{"compound": "Ta2Nb2CuAgAl10", "space_group": "I4/mmm", "system": "+2% biaxial strain in the (001) plane", "method": "GGA-PBE", "remark": "doubtful: the average over energy may be far from the value at the Fermi level itself, and can even change the other way", "density of states within about 0.4 eV of the Fermi energy [states/eV per atom]": 0.600}
{"compound": "CrVTe4", "space_group": "P2/m", "system": "+3.6% shear strain between [010] and [001]", "method": "rev-vdW-DF2", "density of states within about 0.2 eV of the Fermi energy [states/eV per atom]": 0.732, "DOS spin polarization near EF [%]": 67.54, "maximum spin magnetic moment on a single atom [Bohr magnetons]": 2.678, "strain energy per atom [meV per atom]": 2.582, "shear stress τ [GPa]": 0.872}
{"compound": "MgCdZn2O4", "space_group": "Amm2", "method": "r2SCAN+D3(BJ)", "calculated energy gap [eV]": 1.11}
{"compound": "Pd2B", "space_group": "I4/mcm", "measured": "Pd2B (orthorhombic, Pnnm): density 9.93 g/cm³ (theoretical density from lattice)", "method": "GGA-PBE", "density [g/cm³]": 10.34, "average nearest-neighbor distance ⟨dNN⟩ [Å]": 2.341, "cell parameter a [Å]": 5.416, "c-axis lattice parameter [Å]": 4.895, "mean distance d_avg of the 15 nearest atoms from the Pd site [Å]": 2.745}
{"compound": "GeSb2SeTe3", "space_group": "Imm2", "method": "SevenNet-0 (machine-learned potential)", "lowest Γ-point phonon frequency excluding acoustic modes (imaginary reported as negative) [cm-1]": -98.27}
{"compound": "Cu2CdSnO4", "space_group": "P-3m1", "system": "8 GPa", "method": "GGA-PBEsol", "cell parameter a [Å]": 3.288, "c-axis lattice parameter [Å]": 11.51, "density [g/cm³]": 6.503, "average nearest-neighbor distance ⟨dNN⟩ [Å]": 1.875, "shortest center-to-vertex distance in the O coordination polyhedron [Å]": 1.737, "longest center-to-vertex distance in the O coordination polyhedron [Å]": 1.837}
{"compound": "Pb2TiSnO6", "space_group": "I4/mmm", "method": "HSE", "calculated energy gap [eV]": 3.78}
{"compound": "AlBNAs", "space_group": "P-6m2", "method": "PET-OMat-S+D3(BJ) (machine-learned potential)", "E_f [eV/atom]": -0.15}
{"compound": "CuInI4", "space_group": "P2/m", "method": "PBE+D3(BJ)", "V/N [Å^3/atom]": 32.4}
{"compound": "Hg2AsI", "space_group": "R3m", "method": "SevenNet-0 (machine-learned potential)", "lowest Γ-point phonon frequency excluding acoustic modes (imaginary reported as negative) [cm-1]": 25.24}
{"compound": "Ta3Al5", "space_group": "Pmmm", "system": "-1.2% biaxial strain in the (010) plane", "method": "r²SCAN", "V/N [Å^3/atom]": 15.9}
{"compound": "4H-carborundum", "space_group": "P63mc", "system": "relaxed from P63mc polymorph 1", "measured": "SiC (3C (zinc blende), F-43m): highest zone-centre phonon 797.5 cm⁻¹ (292 K, FTIR reflectance)", "method": "PBE+D3(BJ)", "remark": "without LO-TO splitting", "maximum zone-center phonon frequency (no LO-TO splitting) [cm-1]": 917}